First-principles data

According to OFR2, NaCuSe (P63/mmc, No. 194) has a ΔEf of -0.65 eV/atom.

According to HSE, Fr2PdH6 (Fm-3m, No. 225) (3 GPa) has a calculated direct band gap of 4.184 eV.

According to AM05, Mg3Au2Ag3 (P-62m, No. 189) has a volume of 17.7 Å³/atom.

At the BEEF-vdW level, LaPt3B (P4mm, No. 99) shows a volume of 17.3 Å³/atom.

According to r²SCAN, Ti5Co (P4/mmm, No. 123) has a ΔEf of -0.10 eV/atom.

In the lab, SrBr2 (P4/n) shows a volume of 32.22 Å³/atom (diffraction). At the r²SCAN level, SrBr2 (P42/mnm, No. 136) shows a volume of 39.4 Å³/atom.

According to rVV10, C2FNO (P-1, No. 2) has a calculated direct band gap of 3.965 eV.

At the HSE level, CdZn4S2Te3 (R3m, No. 160) (under biaxial strain of -0.8% in the (10-10) plane) shows a volume of 26.2 Å³/atom.

At the GGA-PBEsol level, CsCa4As3 (P4/mmm, No. 123) shows a me* of 0.35 m₀.

At the vdW-DF-cx level, SrPdCd4 (P-6m2, No. 187) shows a ΔEf of -0.35 eV/atom.

According to LDA, MgAg2Al2 (C2/m, No. 12) (1.5 GPa) has a volume of 16.4 Å³/atom.

According to LAK, RuNi7 (Fm-3m, No. 225) has a calculated energy gap of 0.00 eV.

At the HSE06+D3(BJ) level, BiSbAlS4I (Cm, No. 8) shows a calculated direct band gap of 2.076 eV, a directional harmonic mean hole mass ⟨1/mh*⟩⁻¹ of 0.558 m₀, a Hill-averaged shear modulus GH of 25.87 GPa, a Young's modulus E in the Hill approximation of 63.41 GPa and a Poisson's ratio (Voigt–Reuss–Hill average) of 0.226.

At the r²SCAN level, NbCoMo4 (Cmm2, No. 35) (under biaxial strain of +1.6% in the (001) plane) shows a volume of 15.3 Å³/atom.

At the LDA level, Sc2Mn3RuSi4 (C222, No. 21) (remark: doubtful: it includes the strain energy of another functional's geometry) shows a ΔEf of -0.56 eV/atom.

According to rev-vdW-DF2, GaAlSeS (P3m1, No. 156) has a compression modulus of 31 GPa.

According to WC, GaAl3N2P2 (P3m1, No. 156) has a lowest zone-centre optic mode frequency (negative when imaginary) of 73.94 1/cm.

According to r²SCAN, LaFe2C2 (I4/mmm) (+4.5% biaxial strain in the (001) plane, other dimensions held) has a calculated energy gap of 0.00 eV.

According to HSE, YScO3 (Pnma, No. 62) has a calculated direct band gap of 6.336 eV.

According to MS-PBEl, Co2NiGe2 (R3m, No. 160) (uniaxial strain ∥ [11-20]: +1.6%) has a calculated energy gap of 0.00 eV.

At the WC level, CsAu3Te2 (P-3m1) (remark: doubtful: it includes the strain energy of another functional's geometry) shows a ΔEf of -0.29 eV/atom.

At the GGA-PBEsol level, HfAgSn2 (P4/mmm, No. 123) shows a volume of 20.7 Å³/atom.

At the r²SCAN level, Pb4CGe3 (P-4m2, No. 115) (under biaxial strain of -3% in the (001) plane) (remark: without LO-TO splitting) shows a top zone-centre optical mode of 408 1/cm.

According to r²SCAN, Rb2K3AgO2Te (Pmm2, No. 25) (under biaxial strain of +2% in the (100) plane) has a static dielectric constant of 7.6.

At the HISS level, Hf2VRu (P4/mmm, No. 123) (remark: not the ground state) shows a calculated energy gap of 0.00 eV.

According to optB86b-vdW, TiNbMo (Imma, No. 74) (remark: doubtful: it includes the strain energy of another functional's geometry) has a ΔEf of 0.09 eV/atom.

At the SCAN level, MgPdGa (I4mm, No. 107) shows a N(E) within ~0.2 eV of EF of 0.270 states/eV per atom and a mean Fermi velocity ⟨vF⟩ of 8.928 10⁵ m/s.

Experimentally, V2CGe (P63/mmc) has a resistivity of 36 μΩ cm (300 K). At the r²SCAN level, V2CGe (P63/mmc) shows an electrical resistivity at 300 K of 29.4 micro-ohm cm.

At the HSE level, SnGe5C2 (R3m, No. 160) (under biaxial strain of +0.75% in the (0001) plane) shows a calculated energy gap of 0.00 eV.

Experimentally, Se (P3121) has a smallest direct gap of 1.95 eV (at an unstated temperature). At the LDA level, trigonal Se (P3121) shows a calculated direct band gap of 0.896 eV.

According to r²SCAN, Mn2CoGa (F-43m, No. 216) (under biaxial strain of +1.6% in the (111) plane) has a lowest zone-centre optic mode frequency (negative when imaginary) of 152.8 1/cm.

According to HSE, CaZrIr2 (P4/mmm, No. 123) ((001) in-plane biaxial strain of -4.5%, no out-of-plane cell relaxation) (remark: doubtful) has a mean Fermi velocity ⟨vF⟩ of 8.625 10⁵ m/s.